Calculated properties

monoclinic TiZr6GeO16 (C2), -3.6% biaxial strain in the (001) plane by SevenNet-l3i5+D3(BJ) (machine-learned potential) => mean atomic volume 11.0 Å³/atom
orthorhombic Sr2CuO3 (strontium copper oxide) (Immm), -1.6% biaxial strain in the (001) plane by PET-OMat-S (machine-learned potential) => mean atomic volume 14.6 Å³/atom; vs experiment: unstrained Sr2CuO3 (Immm): volume = 14.54 Å³/atom (diffraction)